DFT results

RuZr3N4 in I4/mmm by PBEsol → bulk modulus 275 GPa
ScSe in Fm-3m, constrained to the ScS lattice by r2SCAN → density of states within about 0.2 eV of the Fermi level 0.482 states/eV per atom, mean Fermi velocity 7.833 10⁵ m/s, shear modulus (Hill average) 64.20 GPa, Young's modulus (Hill average) 169.2 GPa, elastic constant C11 377.7 GPa, elastic constant C12 43.59 GPa
half-Heusler VCoSn in F-43m by PET-OMat-S (machine-learned potential) → shear modulus (Hill average) 45.58 GPa, Young's modulus (Hill average) 123.2 GPa, elastic constant C11 241.2 GPa, elastic constant C12 86.49 GPa, elastic constant C44 31.51 GPa, Poisson's ratio (Hill average) 0.351
NbWSi4 in Cmmm by r2SCAN → lowest optical phonon at the zone centre (negative if imaginary) 171.8 cm⁻¹
AlB2-type YB2 in P6/mmm by r2SCAN → density of states within about 0.2 eV of the Fermi level 0.286 states/eV per atom, mean Fermi velocity 6.487 10⁵ m/s
rock-salt BaO in Fm-3m by PBE → volume 22 Å³/atom
Lu in P63/mmc by r2SCAN → resistivity at 300 K 51 μΩ cm [lab value: resistivity = 58.2 μΩ cm (hexagonal, 290 to 300 K)]
delafossite PtCoO2 by LDA → calculated band gap 0.0 eV [lab value: band gap = 0 eV (delafossite 3R, metallic, no gap)]